When VSnNbS₆ (Cm, No. 8) is calculated with vdW-DF-cx, the total magnetic moment per atom is 0.17 μB per atom.

We ran LDA on VF₃ (vanadium(III) fluoride) (Pm-3m, No. 221) (moments alternating up-down-up-down) and found that its total magnetic moment per atom is 0.00 μB per atom.

When U₂BiN₂ (I4/mmm, No. 139) (under biaxial strain of +2.4% in the (001) plane) is calculated with LDA, the total magnetic moment per atom is 0.60 μB per atom.

When BaOsFeO6 (P312) is calculated with r2SCAN, the total magnetic moment per atom is 0.22 μB per atom.

When Ba₃NiNb₂O₉ (barium nickel niobate) (P-3m1, No. 164) (uniaxial strain ∥ [11-20]: -2.25%, transverse dimensions constant) is calculated with PBEsol, the total magnetic moment per atom is 0.13 μB per atom. Experimentally, unstrained Ba3NiNb2O9 (P-3m1) has a saturation moment per atom of 0.1467 μB (polycrystal, in a saturating field, 1.4 K, high-field DC magnetization).

We ran r2SCAN on Co₇Au₂ (P-31m, No. 162) (constrained to the Pd₇Au₂ lattice) and found that its total magnetic moment per atom is 1.58 μB per atom.

We ran PBEsol on Fe₃MnPtNi₇ (Pmmm, No. 47) and found that its total magnetic moment per atom is 1.38 μB per atom.

When FeNbGe₂ (Pmmn, No. 59) (90° spiral spin structure) is calculated with rev-vdW-DF2, the total magnetic moment per atom is 0.00 μB per atom.

When URh2Ge2 (I4/mmm) (+2.4% uniaxial strain along [100], other dimensions held) is calculated with HSE12s, the total magnetic moment per atom is 0.00 μB per atom.

When Ti₂Pd₅Cu (I4/mmm, No. 139) is calculated with r2SCAN, the total magnetic moment per atom is 0.15 μB per atom.

When Hf₅MoCo₄ (P4/mmm, No. 123) (under +4.5% shear between [100] and [001]) is calculated with PBEsol, the total magnetic moment per atom is 0.14 μB per atom.

When MoNi₇ (Fm-3m, No. 225) is calculated with r2SCAN, the total magnetic moment per atom is 0.27 μB per atom.

We ran PBEsol on VAu4 (C2/m) (-2.4% biaxial strain in the (001) plane, other dimensions held) and found that its total magnetic moment per atom is 0.00 μB per atom. Experimentally, unstrained VAu4 (I4/m) has a saturation moment per atom of 0.2013 μB (pulsed-field magnetization).

We ran r²SCAN+D3(BJ) on VTe2 (R3m) (at 0.5 GPa) and found that its total magnetic moment per atom is 0.34 μB per atom.

When TaMoCo₃Cu (R3m, No. 160) is calculated with HSE06, the total magnetic moment per atom is 1.33 μB per atom.

When UMn₂Ge₂ (I4/mmm, No. 139) (under biaxial strain of +1.2% in the (001) plane) is calculated with r2SCAN, the total magnetic moment per atom is 2.07 μB per atom. In experiments on unstrained UMn2Ge2 (I4/mmm), the saturation moment per atom is 1.23 μB (single crystal, pulsed-field magnetisation along the easy c axis).

We ran r2SCAN on Mn₂CoPt₂Pd₃ (Amm2, No. 38) and found that its total magnetic moment per atom is 1.43 μB per atom.

We ran AM05 on BaMnOsO₆ (P312, No. 149) (ferromagnetic alignment) and found that its total magnetic moment per atom is 0.28 μB per atom.

We ran HSE06 on Ag₂Cr₂SnS₆ (C2/c, No. 15) and found that its total magnetic moment per atom is 0.55 μB per atom.

When FeCo₃Ni₃ (P6₃/m, No. 176) is calculated with HSE06, the total magnetic moment per atom is 1.48 μB per atom.

We ran PBEsol on TbCu₄Au (F-43m, No. 216) and found that its total magnetic moment per atom is 1.00 μB per atom.

We ran r2SCAN on MgIrF₆ (R-3, No. 148) and found that its total magnetic moment per atom is 0.12 μB per atom.

When Gd₂AgZn (P4/mmm, No. 123) is calculated with PBEsol+U, the total magnetic moment per atom is 3.73 μB per atom.

When Ba₃Mn₂O₃S₄ (P6₃, No. 173) (constrained to the Ba₃V₂O₃S₄ lattice) is calculated with PBEsol, the total magnetic moment per atom is 0.46 μB per atom.